Formula	Space group	Method	Result	experiment
hexagonal PbTaS$_2$	P6$_3$/mmc, hexagonal	r²SCAN	elastic modulus c$_{11}$ 168 GPa; elastic modulus c$_{12}$ 54.5 GPa; elastic modulus c$_{13}$ 20.0 GPa; elastic modulus c$_{33}$ 176 GPa; elastic modulus c$_{44}$ 6.8 GPa	-
orthorhombic NiIrSi$_2$	Pmm2, orthorhombic	r²SCAN	average QTAIM charge of Ni -0.40 e; average QTAIM charge of Ir -1.51 e; average QTAIM charge of Si 0.95 e	-
triclinic C$_{18}$H$_{10}$Cl$_2$O$_2$	P$\bar{1}$, triclinic	HSE	calculated bandgap energy 2.91 eV	-
orthorhombic LiSrBi	Pnma, orthorhombic	r²SCAN+rVV10	shortest Li–Bi bond length 2.89 Å; shortest Li–Sr bond length 3.35 Å	-
monoclinic MnPdRuO$_6$	C2/c, monoclinic	r²SCAN+U	net spin moment 0.11 μB per atom	-
hexagonal La$_3$NiSn$_3$Ge$_2$	P$\bar{6}$2m, hexagonal	r²SCAN	absorptive part ε$_2$ of the interband dielectric function averaged from 800 to 2500 nm 38	-
WRu3	P63/mmc	r²SCAN	shortest W–Ru bond length 2.68 Å	-
monoclinic Sc$_2$Cu$_2$P$_3$	C2/m, monoclinic	r²SCAN	orbital-resolved DOS at E$_F$ for Sc 3d (eV⁻¹ per Sc atom) 0.15; orbital-resolved DOS at E$_F$ for Cu 3d (eV⁻¹ per Cu atom) 0.027; orbital-resolved DOS at E$_F$ for P 3p (eV⁻¹ per P atom) 0.055	-
tetragonal Ba$_2$SrGa$_2$O$_6$	I4/mmm, tetragonal	HSE	calculated bandgap energy 2.65 eV	-
zinc-blende InN	-	r²SCAN	imaginary dielectric function ε$_2$ (interband only) at 3 eV 2.7; imaginary dielectric function ε$_2$ (interband only) at 5 eV 4.3	-
monoclinic Rh$_2$SnAs	P2$_1$/c, monoclinic	r²SCAN	ΔH$_f$ -0.58 eV per atom	-
orthorhombic Ba$_2$ZnP$_2$	Cmc2$_1$, orthorhombic	r²SCAN with spin–orbit coupling	valence-band spin-splitting energy 0.00 meV; spin splitting of the conduction band 20 meV	-
monoclinic Sr$_2$CaScSe$_4$	P2/m, monoclinic	r²SCAN+rVV10	orbital-resolved DOS at E$_F$ for Sr 4d (eV⁻¹ per Sr atom) 0.29; orbital-resolved DOS at E$_F$ for Ca 3d (eV⁻¹ per Ca atom) 0.18; orbital-resolved DOS at E$_F$ for Sc 3d (eV⁻¹ per Sc atom) 1.49; orbital-resolved DOS at E$_F$ for Se 4p (eV⁻¹ per Se atom) 0.035	-
tetragonal Sr$_2$PdCu$_4$Ga$_3$	P$\bar{4}$m2, tetragonal	r²SCAN	imaginary dielectric function ε$_2$ (interband only) at 3 eV 6.0; imaginary dielectric function ε$_2$ (interband only) at 5 eV 4.8	-
CrTi2S4	C2/m	r²SCAN	elastic modulus c$_{46}$ -8.5 GPa	-
Rb2K2HgAs2	R-3m	r²SCAN+rVV10	electric field gradient V$_{zz}$ at Rb 1.03 ×10²¹ V/m²; Rb quadrupolar asymmetry parameter η$_Q$ 0.00; unsigned quadrupole coupling constant (QCC) of Rb 3.31 MHz; maximum rubidium nuclear quadrupole resonance (NQR) frequency 1.66 MHz; electric field gradient V$_{zz}$ at K 2.92 ×10²¹ V/m²; K quadrupolar asymmetry parameter η$_Q$ 0.00	-
tetragonal GdCoSi	P4/nmm, tetragonal	r²SCAN	average QTAIM charge of Gd 1.27 e; average QTAIM charge of Co -0.59 e; average QTAIM charge of Si -0.68 e	-
La2GdMg3Rh2Pt	Amm2	r²SCAN	number of electrons in occupied 5d states per La atom 2.4; band center ε_5d − E$_F$ of occupied La states -2.20 eV; number of electrons in occupied 4f states per La atom 0.2; band center ε_4f − E$_F$ of occupied La states -1.78 eV; number of electrons in occupied 5d states per Gd atom 2.2; band center ε_5d − E$_F$ of occupied Gd states -2.18 eV	-
triclinic Ba$_8$Bi$_4$O$_{17}$	P1, triclinic	r²SCAN shifted to the HSE06 gap	RI (long-wavelength limit) 2.14; ε$_∞$ 4.58; index of refraction at 589 nm 2.34; Δn(λ → ∞) 0.083; refractive-index anisotropy at 589 nm 0.180; direct absorption edge (α = 1 μm⁻¹) 2.48 eV	-
NaBC6H3F5	P21	r²SCAN with spin–orbit coupling	valence-band spin-splitting energy 0.00 meV; spin splitting of the conduction band 0.00 meV	-
HfTaB4	P6/mmm	r²SCAN	cell volume per atom 9.5 Å^3/atom	-
La2MgAu4Al3	P-4m2	r²SCAN	unscreened plasma energy of the conduction electrons 4.06 eV; minimum unscreened ħω_p over polarizations 2.68 eV; first (lowest) plasmon energy 11.47 eV; plasmonic figure of merit −ε′/ε″ at 633 nm 0.38; α$_s$ (opaque sample) 37 %; luminous transmittance of a 10 nm thick film 33 %	-
tetragonal La$_2$Co$_3$IrSi$_4$	P$\bar{4}$m2, tetragonal	r²SCAN	density of states at the Fermi level with spin-orbit coupling 0.44 per eV per atom; cohesive energy with SOC 5.43 eV per atom	-
monoclinic C$_9$H$_{21}$AuBr$_5$P	Cc, monoclinic	r²SCAN+rVV10	average QTAIM charge of Au 0.35 e; average QTAIM charge of C -0.20 e; average QTAIM charge of P 1.84 e; average QTAIM charge of H 0.03 e; average QTAIM charge of Br -0.22 e	-
orthorhombic V$_2$MnGa	Immm, orthorhombic	r²SCAN	plasma energy 3.31 eV; rms band velocity at the Fermi level 2.51 ×10⁵ m/s; bulk resistivity × electron mean free path 12.2 ×10⁻¹⁶ Ω m²; plasma frequency along the direction where it is lowest 2.39 eV; maximum plasma frequency 4.09 eV; figure of merit ρλ along the optimal transport axis 8.24 ×10⁻¹⁶ Ω m²	-
trigonal SrCd$_2$As$_2$	P$\bar{3}$m1, trigonal	r²SCAN with spin–orbit coupling	spin-orbit split-off energy 0.28 eV; valence-band spin-splitting energy 0.00 meV; α (VB spin splitting) 0.00 eV Å; spin splitting of the conduction band 0.00 meV; spin-splitting coefficient α$_{CB}$ 0.00 eV Å	-
orthorhombic LaGaO$_3$	Imma, orthorhombic	HSE	calculated bandgap energy 5.20 eV	LaGaO3 (Pnma): band gap = 4.4 eV
hexagonal KMo$_3$S$_3$	P6$_3$/m, hexagonal	r²SCAN	orbital-resolved DOS at E$_F$ for Mo 4d (eV⁻¹ per Mo atom) 0.013; orbital-resolved DOS at E$_F$ for S 3p (eV⁻¹ per S atom) 0.002	-
rhombohedral ordered Pt$_2$Sn$_{0.5}$Si$_{0.5}$	R$\bar{3}$m, rhombohedral	r²SCAN	number of electrons in occupied 3p states per Si atom 2.7; band center ε_3p − E$_F$ of occupied Si states -5.61 eV	-
rhombohedral LaIrZn$_2$	R3m, rhombohedral	r²SCAN	orbital-resolved DOS at E$_F$ for La 5d (eV⁻¹ per La atom) 0.93; orbital-resolved DOS at E$_F$ for La 4f (eV⁻¹ per La atom) 0.13; orbital-resolved DOS at E$_F$ for Ir 5d (eV⁻¹ per Ir atom) 0.40; orbital-resolved DOS at E$_F$ for Zn 3d (eV⁻¹ per Zn atom) 0.013	-
Tl3TeS3	C2/m	r²SCAN+rVV10	Bader volume averaged over Tl sites 32.3 Å3; Bader volume averaged over Te sites 30.3 Å3; Bader volume averaged over S sites 26.6 Å3	-
orthorhombic C$_9$H$_{11}$ClCu$_2$O$_{10}$	Cmcm, orthorhombic	r²SCAN+rVV10	electron density-of-states effective mass 12 mₑ; CB effective density of states at room temperature 1.1e+21 cm^-3; energy offset of the next same-spin conduction band 0.00 eV; hole effective mass 15 mₑ; in-plane hole mass 14 mₑ; hole density-of-states effective mass 10 mₑ	-